First-principles data

Compound  Symmetry  Case  experimental value  Method  Shear modulus G [GPa]  Young's modulus E [GPa]
Pt2PdTa  I4/mmm  -  -  r2SCAN meta-GGA  114  300
Sn3As2Te  P-3m1  -  -  r2SCAN+rVV10  23  62
Li2MnCO3F2  Pbam  -  -  r2SCAN meta-GGA  37  94
Hf5Ge3N  P63/mcm  -  -  r2SCAN meta-GGA  105  261
NbTaTi2O8  P1  -  -  r2SCAN+U  77  205
AlAgK2Sb2  Ibam  -  -  r2SCAN meta-GGA  14  36
Cu2BaKSb2  P-3m1  -  -  r2SCAN+rVV10  23  58
V4PtAu5N2  P-6m2  -  -  r2SCAN meta-GGA  53  144
AcKS2  I41/amd  -  -  r2SCAN+rVV10  25  63
Cr7KO12  R-3  -  -  r2SCAN meta-GGA  113  290
Ga3InMg4Sb4Se4  Pm  -  -  r2SCAN+rVV10  22  57
InLiSeS  R3m  -  -  r2SCAN+rVV10  35  85
MnNi2S3  P63/mmc  -  -  r2SCAN meta-GGA  49  126
Sc4Ru2ZnAl  P4/mmm  -  -  r2SCAN meta-GGA  45  119
GaTi3C4  Pm-3m  -  -  r2SCAN meta-GGA  150  372
Rh6Ti2B  Fm-3m  -  -  r2SCAN meta-GGA  121  313
BiTiSbO6  P312  -  -  r2SCAN+rVV10  67  176
Cr2O3  R-3c  -  shear modulus = 130 GPa (α-alumina structure, polycrystal, 300 K), Young's modulus = 314 GPa (experimental value quoted through Pina et al.)  r2SCAN+U  120  308
HfVO3  Cmcm  -  -  r2SCAN+U  98  250
ZrTa2Nb5  I4/mmm  -  -  DFT (PBEsol)  35  100
BiPb3Te2  I4/mmm  -  -  r2SCAN+rVV10  23  59
Zn5Ga  P-62m  -  -  DFT (PBEsol)  6  17
CsB12N12(N3)  P1  -  -  r2SCAN meta-GGA  62  151
IrScSe3  P21/c  non-spin-polarized  -  r2SCAN+rVV10  46.1  120
Be2CuNi  Fm-3m  -  -  r2SCAN meta-GGA  84  217
PdAsP  Cc  -  -  r2SCAN meta-GGA  55  140
MnNd2BaO5  I4/mcm  -  -  r2SCAN+U  59  152
Al4Mg2Ca3Si4P2  C2/m  -  -  r2SCAN meta-GGA  49  117
Li2PtGe  F-43m  -  -  r2SCAN meta-GGA  42  110
YSiHBrF3  Pm  -  -  r2SCAN meta-GGA  12  30
Ca2HgSn  Fm-3m  -  -  r2SCAN meta-GGA  31  74
Mg2Zn5Al2O14H14Br4Cl2F4  P-1  -  -  r2SCAN+rVV10  13  34